Computed values

Crystal	Symmetry	Case	observed	Theory	Remark	Result
tetragonal ScPt2Si2	I4/mmm	-	-	MACE-MPA-0 (machine-learned potential)	-	lowest optical phonon at the zone centre (negative if imaginary) 46.56 cm⁻¹
rhombohedral RuCo3GeSi3	R3	(0001) in-plane biaxial strain of -2%	-	AM05	doubtful: the smearing may have much effect on the result	net magnetic moment 0.00 μB/atom
RbLaS2	R-3m	on the lattice of RbLaSe2	RbLaS2 (R-3m): optical gap = 3.84 eV (at room temperature, from photoluminescence excitation spectra, on an Eu-doped single crystal)	GW (G₀W₀@PBEsol)	-	calculated band gap 3.90 eV
tetragonal NpSi3	P4/mmm	-	-	PBEsol+SOC	-	density of states within about 0.4 eV of the Fermi level 0.986 states/eV per atom; largest spin moment on one atom 1.283 μB; largest orbital moment on one atom, in size 1.074 μB
hexagonal ordered Sn2CTe0.5Se0.5	P-6m2	-	-	r2SCAN	-	elastic constant C33 136.4 GPa; elastic constant C44 43.46 GPa; Poisson's ratio (Hill average) 0.318; longitudinal speed of sound in a polycrystal 4.194 km/s; transverse speed of sound in a polycrystal 2.165 km/s; elastic Debye temperature 264.6 K
rutile-type PdF2	P42/mnm	-	density = 5.8 g/cm³ (tetragonal), a = 4.931, c = 3.367 Å (rutile)	PBEsol	-	density 5.913 g/cm³; mean distance to the nearest neighbour 2.098 Å; lattice constant a 4.842 Å; lattice constant c 3.460 Å; mean distance from the Pd site to its 6 nearest neighbours 2.152 Å
cubic Hf4GaS8	F-43m	-	-	HSE06	-	formation energy -1.52 eV/atom
EuLi4P3	P4/mmm	-	-	SevenNet-0 (machine-learned potential)	-	lowest optical phonon at the zone centre (negative if imaginary) 102.4 cm⁻¹
orthorhombic Al3PAs2	Immm	-	-	PBEsol	-	calculated band gap 0.00 eV
tetragonal CdTeMoO6	P-421m	+3% [110] uniaxial strain, lateral dimensions fixed	unstrained CdTeMoO6 (tetragonal, P-421m): band gap = 3.59 eV	r2SCAN+rVV10	-	calculated smallest direct gap 3.566 eV
tetragonal Cs2YInI6	P4/mmm	-	-	r2SCAN	-	density 4.062 g/cm³; mean distance to the nearest neighbour 3.260 Å; lattice constant a 6.273 Å; lattice constant c 12.79 Å; mean distance from the Y site to its 6 nearest neighbours 3.075 Å
Ga2Al3P5	Cm	-	-	SCAN+rVV10	doubtful: it includes the strain energy of another functional's geometry	formation energy -0.62 eV/atom
orthorhombic Nb3InN	Cmcm	-	-	HSE06	-	elastic Debye temperature 327.7 K
rhombohedral Ti7Ni6	R-3m	(0001) biaxial strain, ε_∥ = +1.5%, ε_⊥ = 0	-	HISS	-	density of states within about 0.4 eV of the Fermi level 0.848 states/eV per atom
tetragonal BeMnS2	I-42d	-	-	r2SCAN	-	hole mass (harmonic mean over directions) 1.949 m_e; largest spin moment on one atom 4.279 μB; median energy of the optical transitions 6.882 eV
tetragonal KBaHgSb	P4/nmm	-	-	r2SCAN	-	median energy of the optical transitions 2.170 eV; energy relative to the F-43m order 16.16 meV/atom
tetragonal Y3Ta2N5O2	I4/mmm	under an applied pressure of 5 GPa	-	r2SCAN	-	calculated band gap 0.76 eV
hexagonal Pd7AuIn4	P-6m2	-	-	PET-OMat-S (machine-learned potential)	without LO-TO splitting	highest zone-center phonon frequency 188 cm-1
orthorhombic GdCu2	Imma	-	-	HSE06	-	density of states within about 0.2 eV of the Fermi level 0.525 states/eV per atom; spin polarisation near the Fermi level 4.56 %; largest spin moment on one atom 7.198 μB
orthorhombic ordered In0.8Al0.2P0.8Sb0.2	Imm2	-	-	r2SCAN	-	volume 26.2 Å³/atom
brannerite-type ZnV2O6	C2/m	-2% uniaxial strain parallel to [001]	unstrained ZnV2O6 (C2): volume = 11.07 Å³/atom (diffraction)	r2SCAN	-	volume 10.8 Å³/atom
Cs2TlAlCl6	Fm-3m	-	-	HSE06	-	formation energy -1.75 eV/atom
monoclinic ordered BaSn0.75Ge2.25	Cm	+1.6% uniaxial strain parallel to [001]	-	r2SCAN	-	lattice constant a 11.58 Å; lattice constant b 11.32 Å; lattice constant c 8.741 Å; density 6.025 g/cm³; mean distance to the nearest neighbour 2.825 Å; shortest distance from Ba to its first shell of neighbours 3.375 Å
P4S9	P21/c	-2% uniaxial strain along [100]	-	HSE06+D3(BJ)	doubtful: the k-points may have missed a band edge, or a crossing of bands	mean electron effective mass 1.22 m_e